Simulation summary

When cubic Sr₇CaZr₈O₂₄ in Pm-3m, cubic is calculated with MACE-MPA-0 (machine-learned potential), the softest optical mode frequency at q = 0 (negative if unstable) is -186.3 cm^-1.
We ran PBE on cubic NbO in Pm-3m, cubic and found that its softest optical mode frequency at q = 0 (negative if unstable) is 146.4 cm^-1.
When trigonal HfTa₂CN₂ in P3m1, trigonal is calculated with PET-OMAD-S (machine-learned potential), the softest optical mode frequency at q = 0 (negative if unstable) is 93.04 cm^-1.
We ran PBE+D3(BJ) on 3R-MoS₂ in R3m, rhombohedral and found that its softest optical mode frequency at q = 0 (negative if unstable) is 286.4 cm^-1, its mean electronic dielectric constant ε_∞ is 13.06 and its orientationally averaged refractive index in the long-wavelength limit is 3.614. In the lab, it shows a refractive index of 4.12 (3-layer polytype, at 1520 nm, in the basal plane, s-SNOM imaging of waveguide modes). In the lab, MoS2 (2H, P63/mmc) shows an electronic permittivity of 6.25 (along c, infrared reflectivity).